Compound & Space group & Case & observed & Functional & Remark & Result \\
\hline
Ru2PtPdSi4 & Pm & - & - & PBE & - & density ρ 8.963 g/cm³; average nearest-neighbour interatomic distance 2.427 angstrom; a 5.612 angstrom; cell parameter along the b axis 3.159 angstrom; c-axis lattice parameter 6.437 angstrom; lattice parameter β (conventional cell) 90.10 deg \\
HoOs$_{2}$Sn$_{2}$ & I4/mmm, No. 139 & at 1 GPa & - & r2SCAN & - & net magnetic moment μ 0.77 μB per atom \\
CsLaS$_{2}$ & R-3m, No. 166 & - & - & PET-OMAD-S (machine-learned potential) & - & softest optical mode frequency at q = 0 (negative if unstable) 53.77 cm⁻¹ \\
IrCoNiSi$_{6}$ & P3m1, No. 156 & - & - & SevenNet-0 (machine-learned potential) & - & elastic modulus C$_{44}$ 9.79 GPa \\
α-tin & - & -1.5% biaxial strain in the (001) plane & Sn (diamond cubic (alpha-Sn), Fd-3m): highest zone-centre phonon = 198 cm⁻¹ (film, 300 K, Raman spectroscopy) & LDA & without LO-TO splitting & highest phonon wavenumber at q = 0 (without LO–TO splitting) 198 cm⁻¹ \\
CdSb$_{4}$Te$_{7}$ & P-3m1, No. 164 & - & - & r2SCAN+rVV10 & - & enthalpy of formation -0.18 eV per atom \\
VGeSi & P4mm & - & - & LDA & - & enthalpy of formation -0.34 eV per atom \\
LaAlO$_{3}$ (lanthanum aluminate) & Imma, No. 74 & +3.38% shear strain between [100] and [010] & unstrained LaAlO3 (phase not stated): static permittivity = 24.2 (300 K, at 10 GHz) & PBEsol & - & static dielectric constant 25.5 \\
CsKSnCl$_{6}$ & F-43m, No. 216 & -2.4% uniaxial strain along [001] & - & MS2 & doubtful & hole effective mass (harmonic mean over directions) 1.696 m₀ \\
MnBr$_{2}$ (manganese(II) bromide) & C2/m, No. 12 & +1.6% biaxial strain in the (001) plane, other dimensions held & unstrained MnBr2 (CdI2 type, P-3m1): ordered moment = 5 μB (for Mn) & LDA & - & highest spin moment of any atom 4.751 μB \\
MgGa$_{2}$GeN$_{4}$ & I-4, No. 82 & +3% biaxial strain in the (110) plane & - & PET-MAD-S 1.6 (machine-learned potential) & - & strain energy E$_{s}$ 24.70 meV/atom; mean in-plane stress σ$_{∥}$ (positive = tensile) 10.94 GPa \\
ordered GaP$_{0.5}$As$_{0.5}$ & Pm, No. 6 & Pm order with 44% unlike pairs & - & r2SCAN+D3(BJ) & doubtful: it includes the strain energy of another functional's geometry & enthalpy of formation -0.47 eV per atom \\